- K$_{4}$Nb$_{2}$S$_{11}$ [No. 29]: MS2 volume 26.6 Å³/atom; vs experiment: volume 25.87 Å³/atom (293 K, diffraction)
- Mg$_{3}$Cd [No. 194]: rev-vdW-DF2 volume 21.6 Å³/atom
- CoP$_{2}$ [No. 14]: GGA-PBEsol volume 12.7 Å³/atom
- LaPt [No. 63]: PET-OMATPES (a learned potential that was trained on r²SCAN), at its own relaxed structure and not DFT's volume 25.3 Å³/atom
- ErAu$_{2}$ [No. 139]: LAK volume 21.6 Å³/atom; vs experiment: volume 19.94 Å³/atom (diffraction)
- CrF2 [P21/c]: GGA-PBE volume 14.0 Å³/atom; vs experiment: volume 12.96 Å³/atom (diffraction)
- zero-dimensional perovskite Cs$_{4}$PbBr$_{6}$: optB86b-vdW volume 41.8 Å³/atom; vs experiment: volume 42.84 Å³/atom (diffraction)
- EuSe$_{2}$ [No. 140]: vdW-DF2 volume 28.7 Å³/atom
- Au2HfAl [Fm-3m]: PET-OMATPES (a learned potential that was trained on r²SCAN), at its own relaxed structure and not DFT's volume 17.6 Å³/atom
- pyrite-type MnTe$_{2}$ [No. 205]: r²SCAN+rVV10 volume 27.4 Å³/atom; vs experiment: volume 27.89 Å³/atom (diffraction)
- B31 RhGe: r²SCAN volume 15.2 Å³/atom; vs experiment: volume 15.01 Å³/atom (diffraction)
- YAB (YAl3(BO3)4) [R32]: rev-vdW-DF2 volume 9.1 Å³/atom; vs experiment: volume 9.03 Å³/atom (diffraction)
- KBiSe2 [R-3m]: AM05 volume 30.2 Å³/atom; vs experiment: volume 30.22 Å³/atom (298 K, diffraction)
- filled skutterudite CeFe4P12 [Im-3]: revTPSS volume 13.5 Å³/atom
- NdTe$_{2}$ [No. 129]: HSE06+D3 volume 28.9 Å³/atom; vs experiment: volume 29.30 Å³/atom (diffraction)
- Pb7O4(BO3)Br3 [C2/c]: optB86b-vdW volume 21.4 Å³/atom; vs experiment: volume 21.17 Å³/atom (293 K, diffraction)
- Ca2AlTaO6 [P21/c]: HSEsol volume 10.8 Å³/atom
- Rb(H2SeO3)(HSeO3) [P212121]: GGA-PBE volume 15.3 Å³/atom; vs experiment: volume 13.84 Å³/atom (diffraction)
- Mg$_{2}$Cu [No. 70]: MS2 volume 17.7 Å³/atom; vs experiment: volume 18.22 Å³/atom (diffraction)
- wurtzite CdSe, at the r2SCAN+rVV10 geometry: AFQMC (remark: in a supercell of 12 atoms, carried to the infinite crystal by the RPA) volume 28.1 Å³/atom; vs experiment: volume 28.05 Å³/atom (diffraction)
- Sm$_{4}$GaSbS$_{9}$ [No. 41]: OFR2 volume 22.4 Å³/atom; vs experiment: volume 22.52 Å³/atom (293 K, diffraction)
- Na7Co2O6 [C2/c]: optB86b-vdW volume 14.2 Å³/atom; vs experiment: volume 14.47 Å³/atom (diffraction)
- lithiophilite (LiMnPO$_{4}$): LDA volume 10.1 Å³/atom; vs experiment: volume 10.81 Å³/atom (diffraction)
- IrSn$_{2}$ [No. 225]: r²SCANh volume 21.2 Å³/atom; vs experiment: volume 21.22 Å³/atom (diffraction)